PBEsol predicts that AgCuHgSnTe4 (space group I-4) (+1.5% axial strain in the [100] direction) has an energy relative to the unstrained cell of 0.618 meV/atom and a uniaxial stress, positive in tension of 0.446 GPa. Experiment gives CO2 (Pa-3) at ambient pressure a volume of 14.82 Å³/atom (150 K, diffraction). r2SCAN+D3(BJ) predicts that CO2 (space group Pbcn) (at a pressure of 3 GPa) has a volume of 11.8 Å³ per atom. SevenNet-0 (machine-learned potential) predicts that K3Tl2AuO2Te (space group P-4m2) (remark: without LO-TO splitting) has a highest zone-center phonon of 576 cm⁻¹. MACE-MPA-0 (machine-learned potential) predicts that Pd6AuCu (space group P4/mmm) has a shear modulus (Hill average) of 48.47 GPa, a Young's modulus (Hill average) of 131.3 GPa, an elastic constant C11 of 185.7 GPa, an elastic constant C12 of 134.0 GPa, an elastic constant C13 of 133.1 GPa and an elastic constant C33 of 183.8 GPa. r2SCAN+SOC predicts that Pt4Se7Te (space group P3m1) (remark: doubtful: it includes the strain energy of another functional's geometry) has a formation energy of -0.41 eV per atom. PET-MAD-S 1.6 (machine-learned potential) gives In3TlAl2Sb6 (space group Pmm2) a volume of 33.4 Å³ per atom. WC predicts that BaLaS2F (space group P4/nmm) has a theoretical smallest direct gap of 0.509 eV. LDA predicts that CrIr3 (space group Pm-3m) (+1.5% axial strain in the [111] direction) has a density of states within about 0.2 eV of the Fermi level of 0.743 states/eV per atom, a mean Fermi velocity of 5.559 10⁵ m/s, a spin polarisation near the Fermi level of 35.04 %, a largest spin moment on one atom of 1.356 μB, an energy relative to the unstrained cell of 6.403 meV/atom and a uniaxial stress, positive in tension of 10.21 GPa. PET-OMAD-S (machine-learned potential) gives Hf3Pd5 (space group P4/mmm) a volume of 16.8 Å³ per atom. PBEsol gives Ba2ZnAl (space group Imm2) (remark: without LO-TO splitting) a highest zone-center phonon of 229 cm⁻¹. HSE06 gives Cd6SiO8 (space group Fm-3m) (at a pressure of 2 GPa) a theoretical smallest direct gap of 1.410 eV. PBEsol predicts that In5C3P (space group P63mc) has a formation energy of 0.77 eV per atom. PBE0 gives FeTa2O6 (space group P42/mnm) a theoretical band gap of 3.19 eV. vdW-DF3-opt2 predicts that SrTiH4 (space group R-3m) (at a pressure of 8 GPa) has a volume of 9.6 Å³ per atom. PBEsol predicts that LaPdAs (space group I41md) has a theoretical band gap of 0.00 eV. r²SCAN predicts that LuCoGe3 (space group I4mm) has a volume of 17.1 Å³ per atom. PET-OMat-S (machine-learned potential) predicts that HfZr2Ru4Ge2Si2 (space group Immm) has a bulk modulus of 180 GPa. PBEsol gives NaAgSe (space group Cmme) a shear modulus (Hill average) of 4.60 GPa, a Young's modulus (Hill average) of 12.96 GPa, a Poisson's ratio (Hill average) of 0.409, a longitudinal speed of sound in a polycrystal of 2.619 km/s and a transverse speed of sound in a polycrystal of 1.029 km/s. BEEF-vdW gives Y4PbPTe2 (space group Imma) a formation energy of -1.12 eV per atom. r²SCAN predicts that InAlPSb (space group P3m1) has a volume of 27.2 Å³ per atom. In the lab, BN (F-43m) at ambient pressure shows a volume of 5.91 Å³/atom (diffraction). optB88-vdW predicts that r-BN (space group R3m) (at a pressure of 1.5 GPa) has a volume of 8.6 Å³ per atom. PBEsol predicts that CoNi4Al5 (space group P3m1) has a magnetic moment of 0.11 μB per atom. rSCAN predicts that Ti5S4Se6 (space group Cm) (Cm chemical order, 50% hetero-pairs) has a theoretical band gap of 0.00 eV. HSE06 gives W2MoCo3 (space group Pmm2) a volume of 12.8 Å³ per atom.